Hf<sub>5</sub>CrRu<sub>10</sub>B<sub>4</sub> in P4/m, #83 by DFT-PBE → lattice constant a 9.396 Å, lattice constant c 3.088 Å
LaNbO<sub>4</sub> in I4<sub>1</sub>/a, #88, biaxially strained by -3% in the (001) plane by DFT-PBEsol → lattice constant a 5.212 Å, lattice constant c 11.85 Å, density 6.105 g/cm³, mean distance to the nearest neighbour 1.950 Å, shortest distance from La to its first shell of neighbours 2.417 Å, longest distance from La to its first shell of neighbours 2.498 Å [experiment: unstrained LaNbO4 (monoclinic, C2/c): density = 5.906 g/cm³ (powder, X-ray density, XRD unit cell)]
rock-salt ScS in Fm-3m, +4.5% biaxial strain in the (111) plane by DFT-PBE → lattice constant a 5.307 Å, density 3.440 g/cm³, mean distance to the nearest neighbour 2.654 Å, shortest distance from Sc to its first shell of neighbours 2.654 Å, longest distance from Sc to its first shell of neighbours 2.654 Å, strain normal to the (111) plane -4.349 % [experiment: unstrained ScS (Fm-3m): density = 3.66 g/cm³ (x-ray); unstrained ScS (NaCl type, Fm-3m): a = 5.192 Å]
Sc<sub>2</sub>Fe<sub>21</sub>B<sub>6</sub> in Fm-3m, #225 by DFT-PBE → lattice constant a 10.72 Å
RbEuBr<sub>3</sub> in Cmcm, #63 by PBE+U → lattice constant a 4.526 Å, lattice constant b 15.06 Å, lattice constant c 11.31 Å
Pb<sub>2</sub>SnTiO<sub>6</sub> in P4/mmm, #123, P = 6 GPa by DFT-PBEsol → lattice constant a 5.587 Å, lattice constant c 3.971 Å, density 9.069 g/cm³, mean distance to the nearest neighbour 2.117 Å, shortest distance from Sn to its first shell of neighbours 1.986 Å, longest distance from Sn to its first shell of neighbours 2.026 Å
ordered Sc<sub>0.75</sub>In<sub>0.25</sub>N in R-3m, #166, P = 20 GPa by DFT-PBEsol → lattice constant a 3.123 Å, lattice constant c 30.21 Å, density 5.968 g/cm³, mean distance to the nearest neighbour 2.186 Å, shortest distance from Sc to its first shell of neighbours 2.166 Å, longest distance from Sc to its first shell of neighbours 2.196 Å
Sn2Ge5Si in P3m1 by DFT-r2SCAN → lattice constant a 4.142 Å, lattice constant c 13.69 Å, density 5.133 g/cm³, mean distance to the nearest neighbour 2.507 Å
Pd<sub>2</sub>Au in Cmcm, #63, P = 8 GPa by DFT-PBEsol → lattice constant a 3.890 Å, lattice constant b 11.66 Å, lattice constant c 3.904 Å, density 15.37 g/cm³, mean distance to the nearest neighbour 2.737 Å
Ba2ZrTiO6 in Fm-3m by DFT-PBE → lattice constant a 8.261 Å, density 6.006 g/cm³, mean distance to the nearest neighbour 2.202 Å, shortest distance from Ti to its first shell of neighbours 2.008 Å, longest distance from Ti to its first shell of neighbours 2.008 Å
InGaSbCl in P3m1 by rev-vdW-DF2 → lattice constant a 3.710 Å, lattice constant c 20.10 Å, density 4.736 g/cm³, mean distance to the nearest neighbour 2.736 Å, shortest distance from Cl to its first shell of neighbours 2.659 Å, longest distance from Cl to its first shell of neighbours 2.807 Å
Li<sub>4</sub>FeF<sub>7</sub> in F-43m, #216 by PBE+U → lattice constant a 8.390 Å
Ba2TiSnO6 in P4/mmm by DFT (LDA) → lattice constant a 4.033 Å, lattice constant c 8.032 Å, density 6.828 g/cm³, mean distance to the nearest neighbour 2.148 Å, shortest distance from Ti to its first shell of neighbours 1.932 Å, longest distance from Ti to its first shell of neighbours 2.017 Å
CoNiRuSi6 in Imm2 by DFT-PBEsol → lattice constant a 3.788 Å, lattice constant b 5.529 Å, lattice constant c 11.49 Å, density 5.345 g/cm³, mean distance to the nearest neighbour 2.319 Å
MgCoO<sub>2</sub> in Pmmm, #47, biaxially strained by -1% in the (100) plane by DFT (LDA) → lattice constant a 2.875 Å, lattice constant b 2.940 Å, lattice constant c 4.114 Å, density 5.503 g/cm³, mean distance to the nearest neighbour 2.056 Å, shortest distance from Mg to its first shell of neighbours 2.056 Å
MnP-type NiGe by DFT-PBEsol → lattice constant a 5.323 Å, lattice constant b 3.429 Å, lattice constant c 5.745 Å, density 8.320 g/cm³, mean distance to the nearest neighbour 2.323 Å, shortest distance from Ni to another atom 2.323 Å [experiment: a = 5.381, b = 3.428, c = 5.811 Å (on the paper's own axes)]